Calculated properties

* CdZn$_{2}$S$_{3}$ (space group I$\bar{4}$m2), arsenic incorporated on the sulfur sublattice (next to 2 Cd and 2 Zn), 1 out of 15: DFT-PBEsol calculated maximum gap around the Fermi energy 1.031 eV, calculated HOMO-LUMO energy gap ΔE$_{HL}$ 0.107 eV
* TiSiO$_{4}$ (space group Cmmm), (100) surface, 12.6 Å thick: DFT-PBE electron affinity χ 6.16 eV
* TiMo$_{3}$N$_{4}$ (space group P$\bar{3}$m1): DFT (LDA) mean density of states in a window of roughly ±0.4 eV centred on E$_{F}$ 0.389 states/eV per atom, Hill shear modulus 231.1 GPa, aggregate Young's modulus Y (VRH) 575.0 GPa, elastic stiffness constant C$_{11}$ 634.9 GPa, elastic stiffness constant C$_{12}$ 224.8 GPa, elastic stiffness constant C$_{13}$ 214.2 GPa
* Mg$_{2}$AsI (space group R3m), (11$\bar{2}$0) surface, 4.4 Å thick: DFT-PBE surface energy per unit area 0.25 J m-2
* BeFeNiSi (space group F$\bar{4}$3m), (110) surface, 9.5 Å thick: DFT-PBEsol (remark: doubtful) surface energy per unit area 2.42 J m-2
* Tl$_{3}$InGa$_{2}$C$_{3}$ (space group P$\bar{6}$2m), (10$\bar{1}$0) surface, 21.4 Å thick: DFT-PBEsol electron work function 3.78 eV
* CsKH2F4 (space group I422), Ca substituting for K, 1 in 4: BLYP (remark: doubtful: it includes the strain energy of another functional's geometry) energy of substitution 0.56 eV
* Ga3AlAs2Sb2 (space group Pmm2), neutral As-on-Ga antisite (site 3 of 3), 32-atom cell: PBE+D3(BJ) calculated HOMO-LUMO energy gap ΔE$_{HL}$ 0.000 eV
* CoSn$_{2}$, (101)-oriented film, thickness ~8 Å, Bi replacing the outermost Sn atoms: DFT-r2SCAN mean density of states in a window of roughly ±0.2 eV centred on E$_{F}$ 0.754 states/eV per atom
* NbAs$_{2}$ (space group C2/m), (010) surface, 5.1 Å thick: DFT-PBE calculated band-gap energy 0.00 eV [measured: bulk NbAs2 (C2/m): band gap = 0 eV (a metal, no gap)]
* AlN, (110) film, about 11 Å thick, with Sc for the outermost Al: DFT-PBEsol E$_{vac}$ − E$_{VBM}$ 3.48 eV
* CsRbK$_{2}$Se$_{6}$ (space group Cm): HSEsol (remark: doubtful: it includes the strain energy of another functional's geometry) enthalpy of mixing ΔH$_{mix}$ from the P1 end members RbKSe$_{3}$ and CsKSe$_{3}$ -6.792 meV per atom
* L10 NiZn (space group P4/mmm), (110) surface, 7.7 Å film: DFT-PBE electron work function 4.47 eV
* xenotime-type LuPO$_{4}$: DFT-PBEsol calculated maximum gap around the Fermi energy 5.934 eV, calculated HOMO-LUMO energy gap ΔE$_{HL}$ 5.934 eV [measured: band gap = 8.27 eV (approximate value)]
* A15 Mo$_{3}$Ga, zinc incorporated on the gallium sublattice, 25% Zn-doped: TPSS mean density of states in a window of roughly ±0.4 eV centred on E$_{F}$ 0.447 states/eV per atom
* Sn$_{2}$Si$_{3}$C$_{2}$Ge$_{3}$ (space group R3m), (11$\bar{2}$0) surface, 5.6 Å thick: DFT-r2SCAN electron work function 4.87 eV